Calculated properties

1. molybdenum ditelluride, two-dimensional crystal, uniaxial strain of +3% in the sheet plane, transverse to the shortest primitive vector: PBEsol electron affinity 3.82 eV
2. A15 V$_3$Ge: AM05 (remark: doubtful: the average over energy may be far from the value at the Fermi level itself, and can even change the other way) density of states within about 0.2 eV of the Fermi level 1.512 states/eV per atom
3. ordered Sc$_2$Se$_{1.5}$Te$_{1.5}$ (space group P2/m): LDA computed band gap 0.17 eV
4. Ni$_6$SbS$_2$ (space group I4mm): PW91 density of states within about 0.2 eV of the Fermi level 0.808 states/eV per atom
5. Pd$_3$Rb$_2$Se$_4$ (space group Fddd), uniaxial strain ∥ [010]: +1%: PBEsol lattice constant a 6.314 Å, lattice constant b 11.19 Å, lattice constant c 26.93 Å, density 5.627 g/cm³, mean distance to the nearest neighbour 2.709 Å, shortest distance from Rb to its first shell of neighbours 3.607 Å; vs observed: Pd3Rb2Se4 (Fddd): a = 6.353, b = 11.076, c = 27.092 Å (powder X-ray diffraction, on the paper's own axes)
6. Al$_5$Nb$_3$ (space group Pmmm): MACE-MPA-0 (machine-learned potential) volume 16.4 Å³ per atom
7. CdBe$_3$S$_3$Se (space group R3m): PET-OMat-S (machine-learned potential) lowest optical phonon at the zone centre (negative if imaginary) 46.82 cm⁻¹
8. CaBr2 (space group Pnnm), on the lattice of CaCl2: PBEsol hole mass (harmonic mean over directions) 0.773 m_e
9. ordered Zr$_{0.4}$Ti$_{0.6}$N (space group R$\bar{3}$m), (0001) plane strained biaxially by +3%: PBEsol density of states within about 0.2 eV of the Fermi level 0.388 states/eV per atom, energy relative to the unstrained cell 25.79 meV/atom, mean in-plane stress, positive in tension 13.22 GPa
10. NiWTi$_2$Si$_4$ (space group Pm), (100) plane strained biaxially by -1%: MACE-MPA-0 (machine-learned potential) energy relative to the unstrained cell 1.875 meV/atom, mean in-plane stress, positive in tension -2.171 GPa
11. TaHfSe$_2$Te$_2$, two-dimensional crystal, uniaxial Δa/a$_0$ = +4% at fixed transverse dimensions, with a the shortest lattice vector: PBE (remark: doubtful) work function 4.44 eV
12. 4H-zinc selenide: PBE (remark: doubtful) static dielectric constant 10.6; vs observed: ZnSe (F-43m): static permittivity 9.1 (clamped)